First-principles data

crystal & space group & system & lab value & functional & remark & result \\
\hline
V4Ru6ZnIn & I4/mmm & - & - & DFT-LDA & - & D(E) averaged from about 0.4 eV below to about 0.4 eV above E_F 0.859 states/eV per atom \\
HfRe3S6Te2 & P3m1 & - & - & vdW-DF3-opt2 & - & V/N 20.1 Å^3/atom \\
tetragonal TaNO & I41md, #109 & -1.5% biaxial strain parallel to (001) & unstrained TaNO (P21/c): highest zone-centre phonon 835 cm⁻¹ (powder, Raman at ambient conditions) & r2SCAN meta-GGA & without LO-TO splitting & highest optical phonon frequency at Γ 786 1/cm \\
trigonal Bi2Ca3 & P-3m1, #164 & - & - & HSE12s & doubtful: it relaxed to a cell whose proportions differ from the given one's by over 8% & V/N 36.0 Å^3/atom \\